DFT results

| Compound | Symmetry | Case | Theory | Remark | Result | measured |
|---|---|---|---|---|---|---|
| Ca2O2Cl3 | C2/m, monoclinic | uniaxially strained by -3% along [100], zero transverse strain | MACE-MPA-0 (machine-learned potential) | doubtful: it relaxed to a cell whose proportions differ from the given one's by over 8% | lowest optical phonon at the zone centre (negative if imaginary) 88.48 cm⁻¹ | - |
| monoclinic hafnium(IV) oxide | P21/c, monoclinic | ε_[100] = -1.2%, uniaxial | PET-MAD-S 1.6 (machine-learned potential) | - | volume 11.5 Å³/atom | unstrained HfO2 (P21/c): volume = 11.53 Å³/atom (diffraction) |
| GeSiC2 | P-6m2, hexagonal | - | PET-OMAD-S+D3(BJ) (machine-learned potential) | - | volume 14.1 Å³/atom | - |
| BiSCl (bismuth thiochloride) | P3m1, trigonal | - | vdW-DF3-opt1 | without LO-TO splitting | highest zone-center phonon 263 cm-1 | - |
| RbNaZnS2 | C2/c, monoclinic | - | hybrid DFT (HSE06) | - | formation energy -1.14 eV/atom | - |
| NiCu2In4 | R-3m | +2% biaxial strain in the (0001) plane | DFT-PBEsol | - | density of states within about 0.2 eV of the Fermi level 0.434 states/eV per atom; mean in-plane stress, positive in tension 1.878 GPa | - |
| Y2S | P4/nmm | - | DFT (LDA) | - | volume 24.3 Å³/atom | - |
| Cd3SnSe4 | I-42m | - | hybrid DFT (HSE06) | - | lowest optical phonon at the zone centre (negative if imaginary) 38.21 cm⁻¹ | - |
| Sr4SnTe5 | I4/mmm, tetragonal | ε_[001] = -0.75%, uniaxial | DFT-PBEsol | without LO-TO splitting | highest zone-center phonon 146 cm-1 | - |
| GeSe (germanium(II) selenide) | I4/m, tetragonal | - | vdW-DF-C09 | - | volume 27.8 Å³/atom | GeSe (Pnma): volume = 22.57 Å³/atom (diffraction) |
| AgZn2InO4 | I-42m, tetragonal | uniaxially strained by -3% along [110], zero transverse strain | DFT (r2SCAN) | - | energy relative to the unstrained cell 6.498 meV/atom; uniaxial stress, positive in tension -5.097 GPa | - |
| CsKHgSe2 | I-4m2 | - | PET-OMat-S+D3(BJ) (machine-learned potential) | - | formation energy -0.73 eV/atom | - |
| Cs2RbTlCl4 | I4/mmm | -2% uniaxial strain along [001] | hybrid DFT (HSE06) | - | volume 39.3 Å³/atom | - |
| In3Al2P3As2 | Imm2, orthorhombic | - | DFT (LDA) | without LO-TO splitting | highest zone-center phonon 416 cm-1 | - |
| EuZnSi | P63/mmc, hexagonal | - | DFT-PBEsol | - | calculated band gap 0.00 eV | - |
| Hf4AuN2S | P-6m2, hexagonal | - | HISS | - | density of states within about 0.2 eV of the Fermi level 0.225 states/eV per atom | - |
| RbCl2 | I4/mmm | - | DFT-PBEsol | - | lowest optical phonon at the zone centre (negative if imaginary) 23.78 cm⁻¹ | - |
| Hf4TaW3Si4 | I-42m, tetragonal | (001)-plane biaxial strain: -2.25%, cell clamped out of plane | MACE-MPA-0 (machine-learned potential) | - | energy relative to the unstrained cell 26.05 meV/atom; mean in-plane stress, positive in tension -11.13 GPa | - |
| SnGe3 | P3m1 | -3% uniaxial strain along [11-20] | DFT-PBEsol | - | density of states within about 0.2 eV of the Fermi level 0.105 states/eV per atom; energy relative to the unstrained cell 6.955 meV/atom; uniaxial stress, positive in tension -2.857 GPa | - |
| NdFe2Si2 | I4/mmm | - | DFT-PBEsol | - | density of states within about 0.2 eV of the Fermi level 1.879 states/eV per atom; spin polarisation near the Fermi level 70.28 %; largest spin moment on one atom 3.074 μB | - |
| WZrO4 | Imm2, orthorhombic | - | DFT-PBEsol | - | lowest optical phonon at the zone centre (negative if imaginary) 36.83 cm⁻¹ | - |
| PbFCl-type lanthanum sulfofluoride | - | - | DFT-PBEsol | - | calculated band gap 1.28 eV | band gap = 2.8 eV (optical absorption edge) |
| MoRh5 | P-62m, hexagonal | - | DFT-PBEsol | - | formation energy -0.18 eV/atom | - |
| ZnO2 (zinc dioxide) | Pa-3, cubic | -3% biaxial strain parallel to (001) | DFT (r2SCAN) | without LO-TO splitting | highest zone-center phonon 901 cm-1 | - |
| HfNiGa | I4mm | - | optPBE-vdW | - | volume 15.6 Å³/atom | - |
| TiRh3 | Pm-3m | +1.5% uniaxial strain along [111] | hybrid DFT (HSE06) | - | lowest optical phonon at the zone centre (negative if imaginary) 159.4 cm⁻¹ | - |
| BaCa3Te4 | P4/mmm, tetragonal | - | MVS | - | electron effective mass 0.38 m_e | - |
| Pb2SiGe3 | Cm, monoclinic | at p = 2 GPa | DFT (r2SCAN) | without LO-TO splitting | highest zone-center phonon 383 cm-1 | - |
| AuGaTe2 | P1, triclinic | - | r2SCAN+D3(BJ) | - | lowest optical phonon at the zone centre (negative if imaginary) 27.41 cm⁻¹ | - |
| wurtzite magnesium selenide | - | - | BLYP | - | volume 28.1 Å³/atom | - |
| rock salt yttrium monoarsenide | - | - | LAK | - | calculated band gap 0.00 eV | - |
| C40 chromium disilicide | P6222, hexagonal | -0.5% biaxial strain parallel to (0001) | hybrid DFT (HSE06) | - | calculated band gap 1.41 eV | unstrained CrSi2 (P6222): band gap = 0.35 eV |